First-principles data

crystal, space group, case, theory, remark, result, experiment
A15 V3Si, Pm-3n, -, r2SCAN meta-GGA, without LO-TO splitting, ω_max(Γ) 351 cm^-1, -
CuI6Ni2, -, two-dimensional (2D) nanosheet, HSE06 hybrid DFT, "doubtful: the k-mesh, or the interpolation on it, may be too coarse", maximum local spin moment 1.453 μ_B, -
SeTeTi, -, two-dimensional (2D) nanosheet, optB88-vdW, doubtful: it includes the strain energy of another functional's geometry, formation energy from the elements -0.91 eV/atom, -
GaInSSe, -, two-dimensional (2D) nanosheet, DFT (PBE), -, calculated E_g^dir 2.078 eV, -
FeNi6Pt, "P4/mmm, tetragonal", -, DFT (PBEsol), -, lattice parameter a 3.550 angstrom; c-axis length 7.074 angstrom; D_calc 11.23 g/cc; mean distance to the closest neighbouring atom 2.467 angstrom, -
As2CdGe, "Pmn21, orthorhombic", -, revPBE, doubtful: it includes the strain energy of another functional's geometry, total-energy difference E − E(ordered I-42d) 52.34 meV per atom, -
AgCr3N, "P-4m2, tetragonal", -, DFT (PBEsol), -, formation energy from the elements -0.08 eV/atom, -
Ga2AlBP4, Pm, "-4.5% biaxial strain in the (001) plane, other dimensions held", DFT (PBEsol), doubtful: the gap is so narrow that the bands may be crossed or inverted, calculated E_g^dir 0.544 eV, -
rhombohedral BaO3Ti, "R3m, rhombohedral", -, HSEsol, -, calculated E_g^dir 4.490 eV, "BaO3Ti (tetragonal, P4mm): smallest direct gap 3.13 eV (single crystal, 298 K, from k^2 extrapolation, optical absorption edge)"
AlGaInSb3, "Imm2, orthorhombic", +0.5% uniaxial strain parallel to [001], PET-MAD-S 1.6 (machine-learned potential), -, minimum optical phonon frequency ω_min at the Γ point (imaginary modes negative) 46.99 cm^-1, -
B6Ca, "Pm-3m, cubic", -, r2SCAN+D3(BJ), -, cell volume per atom 10.0 Å3/atom, volume 10.21 Å³/atom (diffraction)
Ga2GeTe4, "R3m, rhombohedral", -, rVV10, -, cell volume per atom 28.5 Å3/atom, -
In3P2Sb, "Imm2, orthorhombic", -, DFT (PBEsol), -, formation energy from the elements -0.14 eV/atom, -
GeO4W, "Cmmm, orthorhombic", -, DFT (PBE), doubtful: it includes the strain energy of another functional's geometry, formation energy from the elements -1.67 eV/atom, -
Ag3O12V4Y, "C2/m, monoclinic", -, PBE+U, -, lattice parameter a 10.68 angstrom; lattice parameter b 7.749 angstrom; c-axis length 7.504 angstrom; lattice angle β of the conventional cell 134.5 deg, -
Ag3Al8Cu, "C222, orthorhombic", ε_biax = +1.6% in the (001) plane, r2SCAN meta-GGA, -, lattice parameter a 5.215 angstrom; lattice parameter b 8.808 angstrom; c-axis length 8.815 angstrom; D_calc 4.946 g/cc; mean distance to the closest neighbouring atom 2.624 angstrom; d_min(Ag–first shell) 2.608 angstrom, -
Cd3Pd, "Pm-3m, cubic", -, DFT (PBEsol), -, cell volume per atom 18.1 Å3/atom, -
Al2LaO6Y, "P4/mmm, tetragonal", -, DFT (PBE), doubtful, directionally averaged hole effective mass (harmonic mean) 0.872 m0, -
MoPtTe4, "P-3m1, trigonal", -, r2SCAN meta-GGA, doubtful, density of states N(E) averaged over approximately E_F ± 0.2 eV 0.487 states/eV per atom, -
Fe4Ir2NiPt, "C2/m, monoclinic", -, DFT (PBE), -, D_calc 13.80 g/cc; mean distance to the closest neighbouring atom 2.597 angstrom; lattice parameter a 9.078 angstrom; lattice parameter b 5.303 angstrom; c-axis length 4.536 angstrom; lattice angle β of the conventional cell 108.3 deg, -
HfSnO4, P-4m2, at 3 GPa, r2SCAN meta-GGA, -, lattice parameter a 3.547 angstrom; c-axis length 5.280 angstrom; D_calc 9.028 g/cc; mean distance to the closest neighbouring atom 2.028 angstrom; average nearest-neighbor distance at the 4-coordinate Sn site 2.034 angstrom, -
AgCu2Pd3Sn2, "Pm, monoclinic", ε_biax = +1.6% in the (001) plane, DFT (PBE), -, out-of-plane strain normal to (001) -1.755 %, -
N4ScTi3, "Pm-3m, cubic", ε_biax = +1% in the (001) plane, PET-OMAD-S (machine-learned potential), -, strain-induced change in total energy 3.386 meV per atom; average in-plane stress (σ_xx + σ_yy)/2 (tensile > 0) 5.415 GPa, -
LaAgW2O8, C2/m, -, PET-OMAD-S (machine-learned potential), -, cell volume per atom 14.0 Å3/atom, -